Simulation summary

We ran HISS on tetragonal Cs$_{2}$TeCl$_{4}$Br$_{2}$ [I4/mmm] and found that its mean electron mass is 0.59 m_e.
We ran GGA-PBEsol on tetragonal ScRhCuSi$_{2}$ [I$\bar{4}$m2] and found that its lowest optical phonon at the zone centre (negative if imaginary) is 133.3 cm⁻¹, its resistivity from phonons at 300 K (in the basal plane) is 32.08 μΩ cm, its resistivity from phonons at 300 K (along c) is 16.07 μΩ cm, its electron-phonon coupling constant λ is 0.426 and its electrons' mean free path at 300 K is 4.797 nm.
When cubic PbSe$_{2}$ [Pa$\bar{3}$] (-1.2% (111) biaxial strain) is calculated with GGA-PBEsol (remark: without LO-TO splitting), the top optical phonon is 265 cm-1.
When BeCdZn2S4 [R3m] (+1.5% biaxial strain in the (0001) plane) is calculated with r²SCAN, the volume is 20.0 Å³/atom.
We ran HSE03 on CaCu4In [F-43m] (+1.5% uniaxial strain along [001], other dimensions held) and found that its density of states within about 0.2 eV of the Fermi level is 0.416 states/eV per atom, its energy relative to the unstrained cell is 1.355 meV/atom and its uniaxial stress, positive in tension is 1.732 GPa.
When rhombohedral GeP [R3m] (in the unit cell of SiP) is calculated with HSE06+D3(BJ) (remark: doubtful), the calculated band gap is 0.41 eV. When unstrained GeP (C2/m) is measured, the band gap is 0.9 eV.
We ran r²SCAN on monoclinic PbCdSn$_{2}$Se$_{4}$ [P2/m] (+0.8% (001) biaxial strain) and found that its energy relative to the unstrained cell is 0.804 meV/atom and its mean in-plane stress, positive in tension is 0.598 GPa.
When tetragonal Hf$_{2}$V$_{2}$CN$_{3}$ [P4/mmm] is calculated with r²SCAN-L (remark: doubtful), the largest spin moment on one atom is 1.400 μB.